First-principles data

Crystal  Space group  Case  lab value  Theory  Theoretical bandgap [eV]
KNaRb₂S₆  #8  -  -  GW (G0W0 from PBE)  2.99
Al₂O₇Si₂  -  (001) film, ≈9-Å-thick layer with the outermost Al substituted by Sc, indices in the ordered crystal's lattice basis  -  LDA  2.45
bismuth antimonide (112̄0) surface  #160  8.8 Å thick  -  HSE06  0.32
silver copper sulfide (100) surface  #63  5.9 Å thick  bulk AgCuS (room-temperature orthorhombic (beta), Cmc21): band gap 0.9 eV (optical diffuse reflectance)  vdW-DF-C09  1.75
BiCaFS₂  -  sheet  -  HSE06@PBE  1.39
A-type yttrium oxide (0001) surface  #164  17.3 Å thick  bulk Y2O3 (Ia-3): band gap 5.7 eV  HSE06@PBE  5.94
SeTeW  #186  sheet, 3-layer-thick film  -  LDA  0.21
O₆Sr₂TiZr (100) surface  #87  11.4 Å thick  -  HSE06  4.49